Simulation summary

Q: What does PET-OMat-S (machine-learned potential) give for Ag3 P1 S4 (Pmn21)?
A: The atomic volume is 22.0 A^3/atom.
Measurements on it find a volume of 21.32 Å³/atom (diffraction).

Q: What does SevenNet-l3i5 (machine-learned potential) give for Co2 Si2 Zr1 (I4/mmm) (-1% isotropic strain within the (001) plane)?
A: The strain-induced change in total energy is 2.096 meV atom⁻¹ and the average in-plane stress (σxx + σyy)/2 (tensile > 0) is -2.489 GPa.

Task: estimate the PBE result for ordered Ta0.75Nb0.25C (Pmmm) (under uniaxial strain of +1.5% in the [001] direction).
Answer: atomic volume 11.3 A^3/atom

Task: estimate the PET-MAD-S 1.6 (machine-learned potential) result for Al1 Mg10 Tl1 (C2).
Answer: polycrystalline shear modulus in the Voigt-Reuss-Hill approximation 19.19 GPa, Young's modulus (Voigt–Reuss–Hill average) 49.60 GPa, ν_VRH 0.293, longitudinal wave velocity of the polycrystalline aggregate 4.693 km s⁻¹, S-wave velocity of the polycrystalline material 2.541 km s⁻¹ and Debye temperature from elastic constants 300.9 K

Task: estimate the PBE result for ordered IrGe0.5Si0.5 (P21) (-0.75% isotropic strain within the (001) plane).
Answer: atomic volume 14.1 A^3/atom

Q: What does PBE give for eta-AuSn4 (Ccce) (remark: doubtful: it includes the strain energy of another functional's geometry)?
A: The E_f is 0.00 eV per atom.
Experimentally, AuSn4 (η, Aea2) has a formation enthalpy of -38.7 kJ/mol (273 K).

Q: What does PBE give for Br6 K3 Mo1 (Fm-3m)?
A: The maximum local spin moment is 2.550 μB.

Task: estimate the RPBE result for ordered In0.25Ga0.625Al0.125N (P3m1) (+1.6% (0001) biaxial strain, out-of-plane dimension fixed).
Answer: calculated smallest valence-to-conduction band gap at the same k-point 0.673 eV